Calculated properties

formula, symmetry, case, theory, remark, theoretical energy gap [eV], lab value
vanadium monoxide, "P-62m, #189", -, TASK, -, 0.00, -
AgHgInTe3, "P1, #1", Cm order with 71% unlike pairs, mBJ, -, 0.35, -
WPt4Ag3, "I4/mmm, #139", -, HSE, -, 0.00, -
ZnAl2SnN4, "Pm, #6", +2% biaxial strain in the (001) plane, GLLB-SC, -, 1.86, -
Fe6Si3N2, "R-3m, #166", at 6 GPa, OFR2, -, 0.00, -
Nb3VSe10, "Pm, #6", "+2% biaxial strain in the (001) plane, other dimensions held", DFT-LDA, -, 0.00, -
Co6TiSi4, "P-6m2, #187", -, TASK, -, 0.00, -
ordered Hf0.5Zr1.5SiC3, "P3m1, #156", -, GGA-PBEsol, -, 0.52, -
GaB2As3, Imm2, -, HSE, -, 1.14, -
ordered NaAl0.25Ga0.75O2, "P1, #1", on the lattice of Cu4AlGa3O8, HSE, -, 5.40, -
Nb4Ga3, "P6/mmm, #191", -, AM05, -, 0.00, -
CaSrTi2O6, I-42m, at 4 GPa, HSE, -, 3.80, -
Sc4P3S, "Cmmm, #65", -, DFT-LDA, -, 0.00, -
Pd2AuBi4, "R-3m, #166", at 1 GPa, r²SCAN, -, 0.00, -
Na5CoSeO2, "P4/mmm, #123", -, DD-r2SCANH, "doubtful: the k-points may have missed a band edge, or a crossing of bands", 3.27, -
Ag3VO4, I-42m, -, M06-2X, -, 5.08, -
C8H8Fe2N8O4S2, "P-1, #2", at 0.5 GPa, HSE06+D3(BJ), doubtful: the cell isn't fully relaxed, 2.61, -
CuBaOH, "P4/nmm, #129", -, GGA-PBEsol, -, 0.00, -
Cs2InBiBr6, "Fm-3m, #225", -2% biaxial strain in the (001) plane, r²SCAN, -, 0.46, -
BTe, "P-3m1, #164", on the lattice of BSe, revM11, "doubtful: the step to a band edge, which was taken from another method's bands, may not hold here", 4.55, -
chromium diboride, "R-3m, #166", -, HSE, -, 0.00, "CrB2 (P6/mmm): band gap = 0 eV (a metal, no gap)"
SnGeS3, -, "free-standing 2D crystal, +2% biaxial strain in its plane", HSE06@PBE, -, 2.83, -
K2LaReN4, I-4, -, vdW-DF-cx, -, 1.98, -
Ti4CuNi, "P4/mmm, #123", -, HISS, -, 0.00, -
CuAgC4N6, Amm2, -, HSE, -, 3.54, -
Au2Sn3, "P6_3/mmc, #194", -, SCAN, -, 0.00, -
Ca3MgMo4O16, C2, -, DD-PBE0, -, 4.63, -
Al7As3Bi4, "R3m, #160", on the lattice of Al7As3Sb4, GGA-PBEsol, -, 0.00, -
CuGeBi2, "I-42d, #122", -, HSE, -, 0.00, -
Cs2TeCl4Br2, "I4/mmm, #139", -, r²SCAN, -, 2.47, -
MgAsF5, "Immm, #71", -, HSE, -, 3.41, -
K3AuSn4, "Pmmn, #59", at 1 GPa, HSE, -, 0.88, -